DFT results

Task: estimate the DFT (PBEsol) result for tetragonal Ta₇Pt (I4/mmm, tetragonal).
Answer: calculated band-gap energy 0.0 eV

Q: What does rVV10 give for TlAs (P4/nmm)?
A: The average volume per atom is 27 Å³ per atom.

Task: estimate the DFT (PBEsol) result for YGe3 (Cmcm) (remark: without LO-TO splitting).
Answer: highest phonon wavenumber at q = 0 (without LO–TO splitting) 252 cm-1

Task: estimate the HSE06 hybrid DFT result for tetragonal Fe₅Al₄Si (P4/mmm, tetragonal) (+3% (110) biaxial strain, out-of-plane dimension fixed) (remark: doubtful: the cell isn't fully relaxed).
Answer: net spin moment 0.8 μ_B/atom

Q: What does HSE06+D3(BJ) give for trigonal VReS₃Se (P3m1, trigonal) (remark: doubtful: a missing or small moment may come from starting with too little spin, or none; without LO-TO splitting)?
A: The highest phonon wavenumber at q = 0 (without LO–TO splitting) is 487 cm-1.

Task: estimate the HISS result for Cd3Mg3S2Se4 (P3m1).
Answer: calculated band-gap energy 2.7 eV

Task: estimate the HSE06 hybrid DFT result for rhombohedral C₇Si₉ (R3m, rhombohedral).
Answer: calculated band-gap energy 0.0 eV

Q: What does HSE06 hybrid DFT give for tetragonal VTa₂B₂ (P4/mbm, tetragonal)?
A: The average volume per atom is 12 Å³ per atom.

Task: estimate the r2SCAN+SOC result for monoclinic La₄N₂Se₃ (C2/c, monoclinic).
Answer: calculated lowest direct band-gap energy E_dir 1.957 eV

Q: What does DFT (PBEsol) give for Hg3Se2Te (P3m1)?
A: The ΔE_f is -0.2 eV/atom.

Q: What does DFT (PBEsol) give for monoclinic Ca₂Pb₃O₈ (C2/m, monoclinic) (pressurized to 15 GPa)?
A: The static dielectric constant is 10.

When CO2 (Pa-3) is measured, the volume is 14.82 Å³/atom (150 K, diffraction).
Q: What does HSE06+D3(BJ) give for rhombohedral CO₂ (carbon dioxide) (R3̄c, rhombohedral)?
A: The average volume per atom is 15 Å³ per atom.

In the lab, HfS2 (P-3m1) shows a bulk modulus of 31.9 GPa.
Task: estimate the r2SCAN meta-GGA result for cubic HfS₂ (hafnium disulfide) (Fd3̄m, cubic).
Answer: bulk elastic modulus 49 GPa

Q: What does DFT (PBEsol) give for orthorhombic Bi₂OSe₂ (Cmc2₁, orthorhombic)?
A: The average volume per atom is 24 Å³ per atom.

Q: What does MACE-MPA-0+D3(BJ) (machine-learned potential) give for cubic Cu₈Se₃O (F4̄3m, cubic)?
A: The ΔE_f is 0.2 eV/atom.

Task: estimate the BEEF-vdW result for Sc2AgIn (Fm-3m).
Answer: average volume per atom 22 Å³ per atom

Q: What does MACE-MPA-0 (machine-learned potential) give for LiZn2GaS4 (I-42m)?
A: The ΔE_f is -0.9 eV/atom.

Task: estimate the DFT (PBEsol) result for V5FeRu2 (Cmmm).
Answer: D(E) averaged from about 0.4 eV below to about 0.4 eV above E_F 1.070 states/eV per atom, ω_max(Γ) of the simulation cell 309.2 cm-1 and mixing energy relative to V₅Ru₃ and V₅Fe₃ in the Cmmm structure 13.25 meV/atom

Q: What does DFT (PBEsol) give for ScZrRuIr (F-43m)?
A: The intraband plasma frequency ω_p (isotropic average) is 3.417 eV, the direction-averaged ρλ is 22.82 10⁻¹⁶ Ω m², the polycrystalline Poisson's ratio ν (Hill average) is 0.306, the aggregate compressional wave velocity V_P is 5.327 km/s, the transverse sound velocity v_t of the polycrystalline aggregate is 2.819 km/s and the elastic Debye temperature θ_D is 367.8 K.

Task: estimate the rVV10 result for orthorhombic OsOBr₂ (Immm, orthorhombic) (remark: without LO-TO splitting).
Answer: highest phonon wavenumber at q = 0 (without LO–TO splitting) 797 cm-1

Experiment gives Ba3V2O8 (R-3m) at ambient pressure a band gap of 3.8 eV (powder, diffuse reflectance).
Q: What does B1WC give for palmierite-type barium orthovanadate (pressurized to 12 GPa)?
A: The calculated band-gap energy is 5.4 eV.

Experimentally, unstrained PbO (Pbcm) has a volume of 19.30 Å³/atom (diffraction).
Task: estimate the r2SCAN+rVV10 result for β-lead(II) oxide (Pbcm, orthorhombic) (biaxially strained by -1% in the (100) plane).
Answer: average volume per atom 19 Å³ per atom

Q: What does DFT (PBEsol) give for RbNa4CuO2Se (P4/mmm)?
A: The bulk elastic modulus is 34 GPa.

As measured, unstrained PtNiSi (P-62m) has a band gap of 0 eV (metallic, no gap).
Q: What does r2SCAN+SOC give for PtNiSi (P3m1) (+1.2% uniaxial strain along [1-100])?
A: The calculated band-gap energy is 0.0 eV.

Q: What does DFT (PBEsol) give for tetragonal PtCu₅ (P4/mmm, tetragonal)?
A: The average volume per atom is 12 Å³ per atom.

Task: estimate the DFT (PBEsol) result for monoclinic Ti₄CN₂O (P2/m, monoclinic).
Answer: average volume per atom 10 Å³ per atom

When Mg2PN3 (Cmc21) is measured, a = 9.759, b = 5.635, c = 4.743 Å (diffraction, on the paper's own axes).
Task: estimate the r2SCAN meta-GGA result for orthorhombic Mg₂PN₃ (Cmc2₁, orthorhombic) (biaxially strained by -1% in the (100) plane).
Answer: lattice parameter a 9.780 Å, lattice parameter b 5.589 Å, cell parameter along the c axis 4.645 Å, mass density 3.181 g/cm^3, mean NN distance 1.773 Å and minimum first-shell coordination distance d_min of N 1.614 Å

Q: What does AFQMC give for tetragonal Al₄CO₄ (aluminum tetraoxycarbide) (I4̄, tetragonal)?
A: The cohesive energy is 6.132 eV/atom.

Task: estimate the HISS result for FeRh4 (I4/m) (remark: not the ground state).
Answer: net spin moment 1.7 μ_B/atom

Task: estimate the HSE06 hybrid DFT result for tetragonal MgAlIn₂ (I4̄m2, tetragonal) (biaxially strained by +1.5% in the (001) plane) (remark: without LO-TO splitting).
Answer: highest phonon wavenumber at q = 0 (without LO–TO splitting) 191 cm-1

Q: What does DFT (PBEsol) give for tetragonal Zr₂Si (dizirconium silicide) (I4/mcm, tetragonal) (biaxially strained by -0.8% in the (001) plane)?
A: The lowest optical phonon frequency at Γ (imaginary shown as negative) is 148.9 cm-1.

Q: What does r2SCAN meta-GGA give for tetragonal SrIrNiB₂ (I4̄m2, tetragonal)?
A: The ΔE_f is -0.5 eV/atom.